Computed values

BaScAu2 (P4/mmm)
functional: r²SCAN
crystal density: 9.768 g/cm3
⟨dNN⟩: 3.051 Å
unit-cell edge length a: 3.549 Å
unit cell dimension c: 7.775 Å
Sc-site bond length averaged over the 8 nearest neighbours: 2.903 Å

Pb2Fe2OS2F2 (I4/mmm)
functional: r²SCAN
crystal density: 7.213 g/cm3
⟨dNN⟩: 2.365 Å
unit-cell edge length a: 3.993 Å
unit cell dimension c: 18.60 Å
Pb-site bond length averaged over the 4 nearest neighbours: 2.518 Å

trigonal Zn3CdSSe3 (P3m1, #156)
functional: r²SCAN
crystal density: 5.135 g/cm3
⟨dNN⟩: 2.436 Å
unit-cell edge length a: 4.020 Å
unit cell dimension c: 13.35 Å
Cd-site bond length averaged over the 4 nearest neighbours: 2.600 Å

orthorhombic Ag3CuSr2Te4 (C222, #21)
functional: HSE06
crystal density: 6.543 g/cm3
⟨dNN⟩: 2.956 Å
unit-cell edge length a: 6.057 Å
cell length b: 14.88 Å
unit cell dimension c: 6.040 Å
average distance between Ag and its 8 nearest neighbours: 2.951 Å

AlGaSe3 (Cc)
functional: r²SCAN
crystal density: 3.958 g/cm3
⟨dNN⟩: 2.377 Å
unit-cell edge length a: 10.05 Å
cell length b: 10.04 Å
unit cell dimension c: 7.477 Å
lattice angle β of the conventional cell: 132.1 °

bismuthinite (Bi2S3) (Pnma)
functional: r2SCAN+D3(BJ)
crystal density: 6.818 g/cm3
⟨dNN⟩: 2.653 Å
unit-cell edge length a: 11.36 Å
cell length b: 3.982 Å
unit cell dimension c: 11.07 Å
average distance between Bi and its 3 nearest neighbours: 2.689 Å
expt.: density = 6.82 g/cm³, a = 11.316, b = 3.971, c = 11.178 Å (diffraction, on the paper's own axes)

ZnAl2Te4 (Fd-3m)
functional: r²SCAN
crystal density: 5.423 g/cm3
⟨dNN⟩: 2.704 Å
unit-cell edge length a: 11.55 Å
minimum nearest-neighbour distance for Zn: 2.666 Å
expt.: ZnAl2Te4 (phase not stated): density = 4.95 g/cm³

cubic InZr3N (Pm-3m, #221)
functional: r²SCAN
crystal density: 7.293 g/cm3
⟨dNN⟩: 2.441 Å
unit-cell edge length a: 4.509 Å
Zr-site bond length averaged over the 2 nearest neighbours: 2.254 Å